First-principles data

Experimentally, Zn0.40Cd0.60Te (alloy, F-43m) has a band gap of 1.84 eV (film, 4.5 K, exciton photoluminescence plus binding energy). HSEsol predicts that Cd3Zn2Te5 in R3m has a calculated band gap E$_g$ of 1.61 eV.
PBEsol predicts that InGaAl2N3Sb in Pm has an average volume per atom of 16.8 Å³ per atom.
PBEsol+U predicts that AlVO$_4$ (aluminum vanadate) in Cmcm, no. 63 (lattice fixed to that of ScVO$_4$) has a calculated minimum direct band gap of 3.005 eV.
HSE06 gives RhTi$_3$ in Fm$\bar{3}$m, no. 225 (remark: not the ground state) a bulk modulus K of 156 GPa.
rVV10 predicts that 1T-platinum diselenide has a lowest Γ-point phonon frequency excluding acoustic modes (imaginary reported as negative) of 151.5 cm-1.
vdW-DF3-opt2 gives InAuZr in F$\bar{4}$3m, no. 216 ((111) plane strained biaxially by -1.5%) an average volume per atom of 22.0 Å³ per atom.
r2SCAN predicts that HgCuAgSiTe$_4$ in I$\bar{4}$, no. 82 has a ΔE$_f$ of -0.14 eV per atom.
HISS predicts that ordered GaSb$_{0.2}$As$_{0.8}$ in I$\bar{4}$m2, no. 119 has an average volume per atom of 23.5 Å³ per atom.
AFQMC predicts that RbMgH2Cl in P4/mmm has a cohesive energy (E$_{coh}$) of 2.613 eV per atom.
LAK gives MoAl2 in Cmmm a N(E) within ~0.2 eV of E$_F$ of 0.689 states/eV per atom.
r2SCAN gives Mg$_2$SrPAs in P3m1, no. 156 (remark: without LO-TO splitting) a top zone-centre optical mode of 302 cm-1.
r2SCAN gives ZnNbHf$_2$ in P4/mmm, no. 123 a density of 11.29 g/cc, a mean nearest-neighbour distance of 2.907 Å, an a-axis length of 3.395 Å, a lattice parameter c of 6.576 Å and a ⟨d$_{NN}$⟩ (Zn site, 14-fold coordination) of 3.099 Å.
PBEsol predicts that tetragonal diplatinum silicide ((100) plane strained biaxially by -2.4%) has a calculated band gap E$_g$ of 0.00 eV.
HISS+SOC predicts that AuCu5 in P-62m has a N(E) within ~0.2 eV of E$_F$ of 0.229 states/eV per atom.
LAK gives Al$_2$SrPo$_4$ in I422, no. 97 (remark: doubtful: it includes the strain energy of another functional's geometry) a ΔE$_f$ of -0.59 eV per atom.
LDA gives CaOBr in C2/m, no. 12 a hole conductivity effective mass (directional harmonic mean) of 0.967 m0.
r²SCAN50+SOC predicts that Zn6S5O in Pm has a calculated minimum direct band gap of 4.836 eV.
r2SCAN gives SbRh$_3$ in Pm$\bar{3}$m, no. 221 (+2.4% biaxial strain in (001), no Poisson relaxation) (remark: without LO-TO splitting) a top zone-centre optical mode of 207 cm-1.
SevenNet-l3i5 (machine-learned potential) predicts that ordered Sn$_{0.5}$Si$_{0.5}$HfO$_4$ in Immm, no. 71 has an average volume per atom of 11.5 Å³ per atom.
PBEsol predicts that Ti4SiO in P2/m has a ⟨d$_{NN}$⟩ (Si site, 6-fold coordination) of 2.786 Å.
RPA@r²SCAN predicts that TeSe$_2$ in C2, no. 5 has a ΔE$_f$ of -0.01 eV per atom.
SG4 gives Sn$_4$Pd$_3$ in C2/m, no. 12 a N(E) within ~0.4 eV of E$_F$ of 0.367 states/eV per atom.
HSE06+D3(BJ) gives Bi2OTe2 in C2/m a bulk modulus K of 35 GPa.
When unstrained PbSe (NaCl type, Fm-3m) is measured, the zone-centre TO phonon is 44 cm⁻¹ (77 K). LDA predicts that clausthalite (lead selenide) (applied [001]–[110] shear of +3.6%) (remark: without LO-TO splitting) has a top zone-centre optical mode of 50 cm-1.